Q: What does r2SCAN give for K2NbO3(OH) (space group Cm)?
A: The calculated least direct gap is 3.15 eV.

Task: estimate the r2SCAN result for LiMnSb (space group #216).
Answer: volume 22.4 Å³/atom

Q: What does phonons alone in r2SCAN, at 300 K give for Ti4AlPN2 (space group P-6m2)?
A: The mean free path of electrons at 300 K in r2SCAN is 9.7 nm.

Q: What does r2SCAN give for MnRuAs (space group #194)?
A: The density is 8.94 g/cm³, the cohesive energy is 4.30 eV/atom and the states at Fermi level is 0.595 per eV per atom.

Task: estimate the r2SCAN result for La2Hg6Cd8Zn3 (space group #166).
Answer: energy of formation -0.20 eV/atom

In the lab, PbSb2S4 (zinckenite, P63) shows a density of 5.16 g/cm³ (natural mineral, specific gravity).
Q: What does rev-vdW-DF2 give for PbSb2S4 (space group #166)?
A: The density is 5.49 g/cm³ and the energy above competing phases is 42 meV/atom.

Q: What does HSE06 give for PON (space group #33)?
A: The calculated least direct gap is 6.92 eV, the density is 2.33 g/cm³ and the energy above competing phases is 10 meV/atom.

Q: What does r2SCAN+rVV10 give for Hg2As3Br (space group #15)?
A: The lowest optical vibration at Γ is 31 cm⁻¹, the highest vibration at Γ, with the longitudinal shift is 263 cm⁻¹ and the mean frequency of the polar vibrations is 66 cm⁻¹.

Task: estimate the a learned potential, which relaxed it where DFT didn't result for Ir2BeGe2 (space group #164).
Answer: volume, as a learned potential alone relaxes it 14.32 Å³ per atom, formation energy, as a learned potential alone relaxes it -0.244 eV per atom and energy above rivals, as a learned potential alone relaxes it 173 meV per atom

Q: What does r2SCAN give for VAuBe4 (space group #164)?
A: The net moment is 0.00 μB/atom.

Task: estimate the r2SCAN+D4 result for Lu2CI2 (space group P-3m1).
Answer: volume 25.6 Å³/atom

Experiment gives YAg2 (I4/mmm) a formation enthalpy of -79.8 kJ/mol, or -0.2757 eV/atom (high-temperature direct synthesis calorimetry).
Task: estimate the r2SCAN result for YAg2 (space group #139).
Answer: energy of formation -0.32 eV/atom